First-principles data

SrMgAl4 in F-43m | MACE-MPA-0 (machine-learned potential) | ΔHf -0.10 eV atom⁻¹
Fe2WCSn in P4/mmm, +1% biaxial strain in the (001) plane | BLYP | total magnetic moment per atom 0.73 Bohr magnetons per atom
Co5Pd2Ni5 in C2/m, -3% biaxial strain in the (010) plane, other dimensions held | DFT-PBEsol | total magnetic moment per atom 1.01 Bohr magnetons per atom
Mn2AgSnTe4 in I-42m, on the lattice of Mn2AgSnSe4 | PBEsol+DMFT | maximum long-time d-shell magnetic moment in the paramagnetic phase 3.814 Bohr magnetons | maximum equal-time d-shell moment 3.904 Bohr magnetons
Sr2VNbO6 in C2/m, no spin | rev-vdW-DF2 (remark: doubtful: it includes the strain energy of another functional's geometry) | ΔE with respect to the FM-initialized state 27.03 meV per V atom
C1b NiMnSb, +1.5% biaxial strain in the (001) plane | DFT (LDA) | volume per atom 16.2 Å³ per atom [experiment: unstrained NiMnSb (F-43m): volume 17.16 Å³/atom (diffraction)]
Ru3Si4 in C2/m | SevenNet-l3i5 (machine-learned potential) | ΔHf -0.42 eV atom⁻¹
Ti2AuAl in I4/mmm | DFT-r2SCAN | electronic density of states near the Fermi level (within about 0.2 eV) 1.205 states/eV per atom | Fermi-surface average of vF 3.177 10⁵ m/s